First-principles data

Compound & Space group & System & Theory & Remark & Result & experimental value \\
\hline
TaW2 & Fmmm & -1.2% biaxial strain in the (001) plane & EAM (force field) & - & volume per atom 16 Å³/atom & - \\
GeSi7C8 & R3m & +0.8% biaxial strain in the (0001) plane & GFN1-xTB (tight binding) & - & orientationally averaged effective hole mass (harmonic average) 0.992 m0 & - \\
HfTiO4 & P21 & +3% uniaxial strain along [001] & r²SCAN & - & lattice parameter along the a axis 4.953 angstrom; b-axis lattice constant 4.977 angstrom; c-axis length 5.288 angstrom; ρ 7.503 g/cm³; average nearest-neighbor distance 1.980 angstrom; smallest first-neighbour distance of oxygen 1.866 angstrom & unstrained HfTiO4 (Pbcn): density = 7.21 g/cm³ \\
CoPdGeSi & Pmm2 & - & WC & - & mean Fermi velocity ⟨vF⟩ 3.506 10⁵ m/s & - \\
GeAs2S2Te2 & Imm2 & at 2 GPa & r²SCAN & - & distance from germanium to the furthest atom in its first coordination sphere 2.227 angstrom; volumetric strain -4.553 % & - \\
SnPb3S4 & Cmmm & - & CHGNet 0.3.0 (machine-learned potential) & - & volume per atom 27 Å³/atom & - \\
SnGe9 & R3m & - & WC & - & volume per atom 25 Å³/atom & - \\
Ga2Al3P3As2 & R3m & - & GFN1-xTB (tight binding) & - & G_Hill 34.36 GPa; Young's modulus (Voigt–Reuss–Hill average) 87.82 GPa; C11 119.3 GPa; C12 43.29 GPa; C13 35.30 GPa; C33 127.1 GPa & - \\
L11 CuPt & - & - & PBE & - & volume per atom 14 Å³/atom & - \\
GeSiC2 & P3m1 & on the lattice of SnSiC2 & PBEsol & - & wavenumber of the lowest-lying optical phonon at the Brillouin zone centre (negative if imaginary) 129.4 cm⁻¹; direction-averaged optical dielectric constant 8.558; n∞ (orientational average) 2.925; double refraction (ne − no) 0.082 & - \\
In3GaAs4 & R3m & - & PBE & - & ΔEf -0.2 eV/atom & - \\
Cu2ZnZrS4 & I-42m & -2.25% uniaxial strain along [001], other dimensions held & PBEsol & - & average nearest-neighbor distance 2.288 angstrom; smallest first-neighbour distance of sulfur 2.264 angstrom; distance from sulfur to the furthest atom in its first coordination sphere 2.416 angstrom & - \\
Mo2SeTe3 & - & freestanding sheet & r²SCAN & doubtful & E_vac − E_CBM 4.0 eV & - \\
gallium antimonide & - & - & r²SCAN & - & computed energy gap 0.5 eV & band gap = 0.81 eV (zincblende, 4 K) \\
Fe2Co5Ni & P4/mmm & -2% uniaxial strain along [001] & PBEsol & - & lattice parameter along the a axis 2.463 angstrom; c-axis length 13.85 angstrom; ρ 9.191 g/cm³; average nearest-neighbor distance 2.440 angstrom; smallest first-neighbour distance of nickel 2.439 angstrom; distance from nickel to the furthest atom in its first coordination sphere 2.463 angstrom & - \\
Bi2FeScO6 & R3 & on the lattice of Bi2FeAlO6 & PBE & - & average nearest-neighbor distance 2.055 angstrom; average Sc-site bond length (6 nearest neighbors) 2.085 angstrom & - \\
Mg2SnSiO6 & R3 & +3% uniaxial strain along [0001], other dimensions held & MACE-MPA-0 (machine-learned potential) & - & energy relative to the unstrained structure 6.768 meV per atom; uniaxial stress σ (positive in tension) 6.729 GPa & - \\
CrTeO4F & C2/c & - & PBE+U & - & lattice parameter along the a axis 7.827 angstrom; b-axis lattice constant 7.851 angstrom; c-axis length 7.737 angstrom; cell angle beta (conventional cell) 120.3 degrees & - \\
diplatinum silicide & Fm-3m & - & PBEsol & - & bulk modulus 233 GPa & - \\
Co2Ni2CuPd & P3m1 & +2% uniaxial strain along [0001] & PBE & - & net magnetic moment μ 0.8 μB/atom & - \\
MnPd2 & Pnma & -2% biaxial strain in the (001) plane & MACE-MPA-0 (machine-learned potential) & - & energy relative to the unstrained structure 9.358 meV per atom; direction-averaged in-plane stress σip (positive for tension) -5.004 GPa & - \\
Sn9Si3O16 & C222 & - & r²SCAN & doubtful & electron effective mass 0.50 m0 & - \\
titanium monosilicide & Cmmm & +3% biaxial strain in the (010) plane & RPBE & - & wavenumber of the lowest-lying optical phonon at the Brillouin zone centre (negative if imaginary) 162.5 cm⁻¹ & - \\
AlGa2N3 & P-3m1 & - & PBE & - & wavenumber of the lowest-lying optical phonon at the Brillouin zone centre (negative if imaginary) 133.3 cm⁻¹ & - \\